Compound & Symmetry & Case & Functional & Remark & Atomic volume [Å^3/atom] & measured \\
\hline
CaSc2Au3 & P4/mmm & - & SCAN+rVV10 & - & 20.0 & - \\
AlBP2 & P-4m2 & at 12 GPa & PET-MAD-S 1.6 (machine-learned potential) & - & 14.4 & - \\
In5NP2As2 & R3m & at 3 GPa & HSEsol & - & 23.0 & - \\
HfW2C2 & R-3m & - & PBEsol & - & 12.1 & - \\
rhombohedral ordered Sc0.2Ga0.4Al0.4N & No. 160 & -0.5% biaxial strain in the (0001) plane & HSE12 & - & 11.4 & - \\
RbNaTl2Si2 & P4mm & - & r2SCAN & - & 30.0 & - \\
tetragonal BeHg2Zn2Se5 & No. 119 & - & HSE06 & - & 24.1 & - \\
rhombohedral ordered In0.6Al0.4P0.4As0.6 & No. 160 & - & optB88-vdW & - & 26.0 & - \\
tetragonal Sr2Ir2AlSi & No. 99 & - & PBEsol & - & 22.9 & - \\
orthorhombic LiTlI2 & No. 63 & - & HSE06 & - & 37.8 & - \\
Si2C3 & I-4m2 & at 2.5 GPa & r2SCAN & - & 9.3 & - \\
orthorhombic Cu6SnWSe4S4 & No. 44 & +0.8% biaxial strain in the (010) plane & PBEsol & - & 20.7 & - \\
tetragonal Al2ZnGeN4 & No. 82 & - & PBEsol & - & 10.9 & - \\
cubic ordered RuGe0.5Si0.5 & No. 225 & - & SCAN+rVV10 & - & 12.8 & - \\
KLaGe2O6 & Imm2 & - & r2SCAN & - & 11.0 & - \\
tetragonal ScSF & No. 129 & - & SevenNet-0+D3(BJ) (machine-learned potential) & - & 13.8 & - \\
rhombohedral ordered Mg0.4Cd0.6Se & No. 166 & - & r²SCAN+SOC & - & 22.0 & - \\
Ag & - & +0.75% biaxial strain in the (110) plane & r²SCAN+D4 & - & 17.2 & unstrained Ag (Fm-3m): volume = 17.05 Å³/atom (293 K, diffraction) \\
trigonal RhNiCu & No. 156 & - & MACE-MPA-0 (machine-learned potential) & - & 12.6 & - \\
monoclinic InVO4 & No. 12 & - & SevenNet-l3i5 (machine-learned potential) & - & 14.5 & InVO4 (Cmcm): volume = 13.53 Å³/atom (diffraction) \\
Zr2AlC & R3m & - & HSE12 & - & 17.2 & - \\
tetragonal Ti2Au3 & No. 129 & - & vdW-DF2 & - & 18.8 & - \\
rhombohedral W2GaC & No. 160 & - & HSE06 & - & 13.1 & - \\
cubic CH4 & No. 217 & at 2 GPa & vdW-DF3-opt2 & doubtful: the pseudopotential, basis or grid may have caused an error & 7.3 & - \\